## NiSe in Fm-3m, at 3 GPa
DFT (PBEsol) results
cell volume per atom: 14.4 Å³ per atom
observed: NiSe (P63/mmc) at ambient pressure: volume 15.55 Å³/atom (diffraction)

## Ba3Al2ZrO8 in Cm
SevenNet-0 (machine-learned potential) results
cell volume per atom: 13.9 Å³ per atom

## BaSbCl in Cc, +0.5% uniaxial strain along [010]
SevenNet-0+D3(BJ) (machine-learned potential) results
remark: doubtful: it relaxed to a cell whose proportions differ from the given one's by over 8%
cell volume per atom: 36.8 Å³ per atom

## tetragonal Pb2CdMgO4 in P4mm
DFT (PBEsol) results
cell volume per atom: 16.1 Å³ per atom

## tetragonal ZnLi in P42/mmc
DFT (PBEsol) results
cell volume per atom: 14.1 Å³ per atom
observed: ZnLi (Fd-3m): volume 15.14 Å³/atom (diffraction)

## orthorhombic Nb6W in Fmmm, +2.4% [100] uniaxial strain
MACE-MPA-0 (machine-learned potential) results
cell volume per atom: 18.1 Å³ per atom

## Si4CSn3 in Pm
DFT (PBEsol) results
cell volume per atom: 21.6 Å³ per atom

## rhombohedral Zn2AsI in R3m
PET-OMat-S (machine-learned potential) results
remark: doubtful: it relaxed to a cell whose proportions differ from the given one's by over 8%
cell volume per atom: 30.6 Å³ per atom

## trigonal Ga4Te2SeS in P3m1, +1.2% equibiaxial strain in (0001)
PET-MAD-S 1.6+D3(BJ) (machine-learned potential) results
cell volume per atom: 26.9 Å³ per atom

## FeCoPd in I4mm
DFT (PBEsol) results
cell volume per atom: 12.3 Å³ per atom

## PbRu2SnO6 in P4/mmm
DFT (PBEsol) results
cell volume per atom: 12.1 Å³ per atom

## PbGe9 in Imm2, -1.5% uniaxial strain along [100]
DFT (PBE) results
cell volume per atom: 25.4 Å³ per atom

## rhombohedral ordered AlAs0.5Sb0.5 in R3m
PBEsol+D3(BJ) results
cell volume per atom: 25.7 Å³ per atom

## geikielite (MgTiO3) in R-3, -1% biaxial strain in the (0001) plane
rigid-ion Morse (force field) results
cell volume per atom: 10.4 Å³ per atom
observed: unstrained MgTiO3 (R-3): volume 10.26 Å³/atom (diffraction)

## trigonal MoNbSSe3 in P3m1, +0.5% equibiaxial strain in (0001)
GFN1-xTB (tight binding) results
remark: doubtful: it relaxed to a cell whose proportions differ from the given one's by over 8%
cell volume per atom: 18.4 Å³ per atom

## tetragonal ordered Hf0.5Ti0.5O2 in P-4m2, pressure: 10 GPa
SevenNet-0 (machine-learned potential) results
cell volume per atom: 10.0 Å³ per atom

## tetragonal Hf2SrBaO6 in P4/mmm, +1% [001] uniaxial strain
DFT (r2SCAN) results
cell volume per atom: 14.2 Å³ per atom

## TaNbCN in P4/mmm, +1.2% biaxial strain in the (001) plane
MACE-MPA-0 (machine-learned potential) results
cell volume per atom: 11.2 Å³ per atom

## rhombohedral sodium tetrachloroindate (NaInCl4) in R-3m, pressure: 3 GPa
PET-MAD-S 1.6 (machine-learned potential) results
cell volume per atom: 22.3 Å³ per atom

## monoclinic Ga2Al7P3As6 in Cm, -1.5% [100] uniaxial strain
GFN1-xTB (tight binding) results
cell volume per atom: 21.7 Å³ per atom

## monoclinic AlAuSb4O12 in P2/m
DFT (PBE) results
cell volume per atom: 12.4 Å³ per atom

## cubic perovskite lanthanum manganite
DFT (PBE) results
cell volume per atom: 12.0 Å³ per atom
observed: LaMnO3 (Pnma): volume 12.24 Å³/atom (diffraction)

## rhombohedral ordered GaP0.2As0.8 in R3m
DFT (PBEsol) results
cell volume per atom: 22.1 Å³ per atom

## trigonal SnLi2N2 in P-3m1, +0.5% [0001] uniaxial strain
DFT (PBEsol) results
cell volume per atom: 10.0 Å³ per atom